| formula | symmetry | case | theory | result | expt. |
|---|---|---|---|---|---|
| dittmarite-type KMgPO₄·H₂O | - | - | r2SCAN meta-GGA | calculated density 2.69 g/cm^3; energy above the convex hull of competing phases -9 meV atom⁻¹; E_coh 4.71 eV atom⁻¹ | - |
| diantimony tritelluride (Sb₂Te₃) | #129 | - | r²SCAN+D4 | calculated band gap E_g 0.00 eV | Sb2Te3 (rhombohedral, R-3m): band gap 0.3 eV |
| NaAg₂TaTe₄ | #111 | - | r2SCAN meta-GGA | mean atomic volume 39.2 Å^3/atom | - |
| Na₇LiTe | #129 | - | DFT (PBE) | calculated band gap E_g 0.00 eV | - |
| Pd₂Sb | #62 | - | r2SCAN meta-GGA | mean atomic volume 17.6 Å^3/atom | - |
| silicon(IV) oxide (SiO₂) | #199 | - | r2SCAN meta-GGA | mean atomic volume 18.6 Å^3/atom | SiO2 (P3221): volume 12.58 Å³/atom (298 K, diffraction) |
| Be₃MnTe₄ | #121 | - | HSE06 hybrid DFT | max. atomic moment 4.45 Bohr magnetons; saturation magnetisation μ_0M_s 0.00 T | - |
| LaCoOsB₂ | #119 | - | r2SCAN meta-GGA | shear elastic modulus 68 GPa; elastic modulus (E) 175 GPa | - |
| Cs₆Cu₃Cl₁₀ | #69 | - | r²SCAN+rVV10 | calculated density 3.56 g/cm^3; energy above the convex hull of competing phases 31 meV atom⁻¹; E_coh 3.33 eV atom⁻¹ | - |
| BaSc2O4 | C2/c | - | r2SCAN meta-GGA | calculated direct band gap 4.47 eV | - |
| VBO₄ | #82 | temperature: 1200 | PET-MAD corrected by r²SCAN, by heating in classical dynamics | first structural phase transition temperature (change in average-structure symmetry, MD with a DFT-corrected MLIP) 188 K | - |
| Zr4TaGa2C3 | R3m | - | DFT (PBE) | magnetization M 0.00 Bohr magnetons per atom | - |
| potassium cyanide (KCN) | #160 | - | HSE06 hybrid DFT | calculated band gap E_g 7.23 eV | - |
| BaPtBi | #187 | - | r2SCAN meta-GGA | calculated density 9.55 g/cm^3; energy above the convex hull of competing phases -10 meV atom⁻¹; E_coh 4.22 eV atom⁻¹; density of states at the Fermi level 0.67 per eV per atom | - |
| URhC₂ | #59 | - | r2SCAN meta-GGA | calculated density 11.94 g/cm^3; energy above the convex hull of competing phases 186 meV atom⁻¹; E_coh 6.71 eV atom⁻¹; density of states at the Fermi level 0.52 per eV per atom | - |
| BaCu2ZrSe4 | C2/m | - | DD-r²SCANH with spin-orbit coupling | DD-r2SCANH minimum direct gap minus fundamental gap 0.00 eV | - |